First-principles data

Q: What does r2SCAN+U give for Ba2Cu3O7Y (Pmmm, No. 47)?
A: The E_f is -2.09 eV atom⁻¹.
Experimentally, it has a formation enthalpy of -2660 kJ/mol (solution calorimetry).

Task: estimate the vdW-DF3-opt2 result for InKS2 (C2/c, No. 15).
Answer: E_f -1.00 eV atom⁻¹

Q: What does revTPSS give for O21Pb4Se6V2 (Fdd2, No. 43)?
A: The E_f is -1.22 eV atom⁻¹.

Task: estimate the r2SCAN+rVV10, corrected for spin-orbit coupling result for S4TaTl3 (I-43m, No. 217).
Answer: E_f -0.73 eV atom⁻¹

Q: What does revPBE give for BLi3O3 (P2_1/c, No. 14)?
A: The E_f is -2.15 eV atom⁻¹.

Task: estimate the revPBE+D3 result for chalcopyrite CdGeAs2 (I-42d).
Answer: E_f 0.01 eV atom⁻¹
Experimentally, CdGeAs2 (I-42d) has a formation enthalpy of -64.8 kJ/mol, or -0.168 eV/atom.

Q: What does r2SCAN+D4 give for CsGdTe3Zn (Cmcm, No. 63)?
A: The E_f is -1.29 eV atom⁻¹.

Q: What does PBE0 give for CsCl-type LuPd (Pm-3m, No. 221)?
A: The E_f is -1.01 eV atom⁻¹.